Computed values

compound & space group & system & observed & theory & computed energy band gap [eV] \\
\hline
Sr2VO3 & C2/m & - & - & AM05 & 0.68 \\
Rb$_{2}$CdGeSe$_{4}$ & I$\bar{4}$, #82 & ordered I$\bar{4}$ structure with 100% unlike-atom pairs & - & evGW0@PBEsol & 2.64 \\
La$_{2}$AlSi & Amm2, #38 & (010) plane strained biaxially by -4.5%, remaining dimensions unchanged & - & r2SCAN & 0.00 \\
Ba2SrCaS4 & Imma & - & - & HSE06 & 3.10 \\
Al$_{5}$As$_{4}$Sb & R$\bar{3}$m, #166 & - & - & r2SCAN & 0.00 \\
Ir$_{2}$Rh$_{3}$Ag & P3m1, #156 & - & - & vdW-DF & 0.00 \\
Rb$_{2}$AgRhCl$_{6}$ & Fm$\bar{3}$m, #225 & - & - & HSE06 & 2.35 \\
B1 NaF & - & (001) plane strained biaxially by +1.6%, remaining dimensions unchanged & unstrained NaF (Fm-3m): optical gap = 10.71 eV & HSE06@PBE & 8.31 \\
FeTi$_{2}$Si$_{2}$ & Immm, #71 & - & - & HSE06 & 0.00 \\
Sn4ZrSTe9 & Cm & - & - & r2SCAN & 0.00 \\
NaBaCoH6 & F-43m & +1.12% shear strain between [110] and [001] & - & vdW-DF2 & 1.93 \\
TiPt2SSe5 & P3m1 & +3% biaxial strain in the (0001) plane & - & HSE06+D3(BJ) & 0.00 \\
Ba3Sr2CaPd3Ag3 & C2 & -2% biaxial strain in the (100) plane & - & r2SCAN+rVV10 & 0.00 \\
Sn$_{2}$PbS$_{3}$ & I4/mmm, #139 & - & - & HSE06 & 0.19 \\
Ba$_{2}$CdS$_{3}$ & Pnma, #62 & - & - & HSE06@PBE & 3.09 \\
Ni$_{5}$GaP & P4/mmm, #123 & biaxial ε$_{∥}$ = -2%, (100) plane & - & v2-sregTM & 0.00 \\
MgHg$_{7}$S$_{4}$Se$_{4}$ & P3m1, #156 & - & - & r2SCANh & 0.20 \\
GeC2O4 & C2/c & - & - & HSE06 & 3.99 \\
CuIn$_{2}$SbSe$_{2}$ & I$\bar{4}$m2, #119 & at the lattice parameters of CuIn$_{2}$AsSe$_{2}$ & - & r2SCAN+SOC & 0.00 \\
Fe2Ni9As & P4/mmm & - & - & MGGAC & 0.00 \\
K$_{2}$TeI$_{2}$Br$_{2}$ & Pmmn, #59 & - & - & PBEsol & 1.42 \\
RhSn$_{4}$ & P3$_{1}$21, #152 & (11$\bar{2}$0) plane strained biaxially by +2%, remaining dimensions unchanged & - & HSE06 & 0.00 \\
Pd$_{5}$In & Cmmm, #65 & - & - & vdW-DF-cx & 0.00 \\
CdPO$_{2}$F & P2$_{1}$/m, #11 & - & - & LDA & 1.45 \\